When BaKP in F-43m, cubic is calculated with DD-r2SCANH, the computed band gap is 2.2 eV.
We ran HSE06 hybrid DFT on Gd3OSc in Pm-3m, cubic (+2.4% (001) biaxial strain) (remark: not the ground state) and found that its computed band gap is 0.0 eV.
When HgSe4SiTl2 in I-42m, tetragonal (pressure: 1 GPa) is calculated with HLE16, the computed band gap is 1.8 eV.
When PdAuIn4 in P4/mmm is calculated with HSEsol, the computed band gap is 0.0 eV.
Measurements on unstrained GaSe (R3m) find a band gap of 2.0 eV. We ran PBEsol+D3 on gamma-gallium monoselenide in R3m, rhombohedral (uniaxial [1-100] strain of +2.4%, laterally clamped) and found that its computed band gap is 0.7 eV.
We ran HSE06 hybrid DFT on AgPtW6 in Pm-3, cubic (at the lattice parameters of Nb6PtAg) and found that its computed band gap is 0.0 eV.
We ran vdW-DF3-opt2 on PtRuW2 in Amm2, orthorhombic and found that its computed band gap is 0.0 eV.
When AsPdSc in F-43m, cubic is calculated with EV93, the computed band gap is 0.6 eV.
When CuGa3Sr2 in P-6m2, hexagonal is calculated with DFT (PBEsol), the computed band gap is 0.0 eV.
We ran HSE06 hybrid DFT on KO2Rh in R3m, rhombohedral and found that its computed band gap is 3.3 eV.
We ran DD-RSH-CAM on CsRbScInO4 in P2/m (on the lattice of CsRbTlInO4) and found that its computed band gap is 5.0 eV.
We ran HSE06 hybrid DFT on L12 Pt3Ni in Pm-3m (+2.25% shear strain between [110] and [001]) and found that its computed band gap is 0.0 eV.